Calculations on hexagonal cadmium sulfide (CdS) (space group P63mc, hexagonal) (on the lattice of CdSe) with LDA yield a calculated Eg of 0.65 eV. Measurements on unstrained CdS (P63mc) find a band gap of 2.5 eV.
With rVV10, we obtain for hexagonal BaI2LaP (space group P-6m2, hexagonal) (at 6 GPa) a calculated Eg of 0.00 eV.
Calculations on rhombohedral tantalum vanadium molybdenum oxide (TaV2MoO6) (space group R3, rhombohedral) with LDA yield a calculated Eg of 0.00 eV.
Calculations on LiPtF6 (space group R-3) (+1.5% biaxial strain in the (0001) plane, other dimensions held) with PBEsol yield a calculated Eg of 0.00 eV.
With PBEsol, we obtain for tetragonal intermetallic SmNiFeSn2 (space group I-4m2, tetragonal) (at 2 GPa) a calculated Eg of 0.00 eV.
With HSE06, we obtain for CaSi2 (space group P4332) (remark: doubtful: the step to a band edge, which was taken from another method's bands, may not hold here) a calculated Eg of 0.00 eV. Experimentally, CaSi2 (6-layer polytype, R-3m) has a band gap of 0 eV (metallic, no gap).
With PBE, we obtain for layered hexagonal AlN (space group P63/mmc, hexagonal) a calculated Eg of 3.27 eV. In experiments on AlN (2H, P63mc), the band gap is 6.2 eV (300 K).
With AM05, we obtain for monoclinic barium palladium arsenide (BaPd2As2) (space group C2/m, monoclinic) (on the lattice of BaNi2As2) a calculated Eg of 0.00 eV. Measurements on unstrained BaPd2As2 (P4/mmm) find a band gap of 0 eV (a metal, no gap).
With GW (G₀W₀@PBE), we obtain for triclinic SSe5 (space group P1, triclinic) a calculated Eg of 1.78 eV.
Calculations on orthorhombic ordered Ge0.5Sn0.5O2 (space group Cmmm, orthorhombic) with HSE06 yield a calculated Eg of 3.15 eV.
With PBEsol, we obtain for hexagonal intermetallic Fe2Mo (space group P63/mmc, hexagonal) (remark: doubtful) a calculated Eg of 0.00 eV.
With HSE06@PBE, we obtain for fluorite HfO2 a calculated Eg of 5.57 eV. Experiment gives HfO2 (monoclinic, P21/c) a band gap of 5.7 eV.
Calculations on cubic SrTiO3 (space group Pm-3m) (+1.5% biaxial strain in the (111) plane) with PBE0 yield a calculated Eg of 3.93 eV. Experimentally, unstrained SrTiO3 (perovskite, Pm-3m) has a band gap of 3.25 eV (ellipsometry).
With r²SCAN+D3(BJ)-ATM, we obtain for monoclinic niobium chloride (NbCl5) (space group P21/c, monoclinic) a calculated Eg of 2.42 eV. Measurements on NbCl5 (C2/m) find a band gap of 2.7 eV.
With HSE03, we obtain for orthorhombic hafnium zirconium titanium oxide (Hf2ZrTiO8) (space group Pmm2, orthorhombic) (at 4.5 GPa) a calculated Eg of 4.00 eV.
Calculations on tetragonal GeSb2Se4 (space group I-4m2, tetragonal) with HSEsol (remark: doubtful: the step to a band edge, which was taken from another method's bands, may not hold here) yield a calculated Eg of 0.00 eV.
With PBEsol, we obtain for tetragonal FeGeTe4Tl2 (space group I-42m, tetragonal) a calculated Eg of 0.00 eV.
Calculations on In3P2As (space group P3m1) with LDA yield a calculated Eg of 0.17 eV.
Calculations on trigonal Bi6Se5Te (space group P3m1, trigonal) (-1.5% biaxial strain in the (0001) plane) with PBE+D3(BJ) yield a calculated Eg of 0.00 eV.
Calculations on monoclinic hafnium chloride (HfCl4) (space group P2/c, monoclinic) (-2% uniaxial strain along [001]) with HSE06@PBE yield a calculated Eg of 5.49 eV.
Calculations on AgSbO2 (space group C2/m) with PBE+D3(BJ) yield a calculated Eg of 1.71 eV.
Calculations on Ga3AlN4 (space group Pm) (at 10 GPa) with HSE06@PBE yield a calculated Eg of 4.14 eV. In the lab, Ga3AlN4 (alloy, P63mc) shows a band gap of 3.95 eV (film, 106 nm, 300 K, spectroscopic ellipsometry).
With PBE, we obtain for ScGaAl2N4 (space group Cm) (-4.5% uniaxial strain along [010], other dimensions held) a calculated Eg of 2.96 eV.
Calculations on YSc2InN4 (space group R3m) (-3.6% biaxial strain in the (0001) plane) with LDA yield a calculated Eg of 0.30 eV.
With GW (G₀W₀@PBE), we obtain for monoclinic GeO8Si2Sn (space group Pm, monoclinic) (+1% biaxial strain in the (010) plane) a calculated Eg of 3.89 eV.
Calculations on cubic tin zirconium oxide (SnZrO3) (space group Pm-3m, cubic) (started as Pm-3m) with r²SCANh yield a calculated Eg of 2.70 eV.
With B3LYP, we obtain for rock salt NY a calculated Eg of 1.62 eV. Measurements on it find a band gap of 1.5 eV.
Calculations on Ca3Cu2O4Cl2 (space group I4/mmm) (+2.4% uniaxial strain along [001], other dimensions held) with PBE yield a calculated Eg of 0.00 eV. Experimentally, unstrained Ca3Cu2O4Cl2 (I4/mmm) has a band gap of 1.4 eV (single crystal, 77 K, scanning tunnelling spectroscopy).
Calculations on Sn2GeTe3 (space group P-3m1) (+1% biaxial strain in the (0001) plane) with PBEsol yield a calculated Eg of 0.00 eV.
With PBEsol, we obtain for orthorhombic hafnium zirconium tantalum nitride (Hf6ZrTaN8) (space group Fmm2, orthorhombic) a calculated Eg of 0.00 eV.
With PBE, we obtain for monoclinic hafnium zirconium titanium oxide (HfZrTi2O8) (space group Pm, monoclinic) a calculated Eg of 3.28 eV.
Calculations on SrCa3F8 (space group Pm-3m) with GW (G₀W₀@PBE) yield a calculated Eg of 10.48 eV.